First-principles data

Zr-Nb-Ir compound Zr6NbIr5 (Cmmm, No. 65) by r2SCAN => atomic volume 18.0 A^3/atom
C6H5IN2O2 (P-1, No. 2) by r²SCAN+rVV10 => atomic volume 11.3 A^3/atom [measured: volume 11.78 Å³/atom (120 K, diffraction)]
weberite-type Nd3NbO7 (Cmcm, No. 63) by r2SCAN => atomic volume 14.3 A^3/atom [measured: volume 14.20 Å³/atom (diffraction)]
Cs2ScTe3 (Cmcm) by r²SCAN+rVV10 => atomic volume 42.8 A^3/atom
Cs2LaNp3O12 (R-3m) by r2SCAN => atomic volume 19.3 A^3/atom
C10H22N4S2 (P2_1/c, No. 14) by r²SCAN+rVV10 => atomic volume 9.3 A^3/atom
EuCu3Mn4O12 (Im-3) by r²SCAN+U => atomic volume 9.6 A^3/atom
strontium calcium tungsten oxide (SrCa2WO6) (R3, No. 146) by r2SCAN => atomic volume 14.2 A^3/atom
Zr-Co-Sn compound Zr5CoSn3 (P6_3/mcm, No. 193) by r2SCAN => atomic volume 21.1 A^3/atom
ThH2Br2 (R-3m, No. 166) by r²SCAN+rVV10 => atomic volume 21.0 A^3/atom
cesium nickel manganese bromide (Cs2NiMnBr6) (R-3m, No. 166) by r²SCAN+U+rVV10 => atomic volume 30.1 A^3/atom
Cs2PoBr2Cl4 (I4/mmm, No. 139) by r²SCAN+rVV10 => atomic volume 33.5 A^3/atom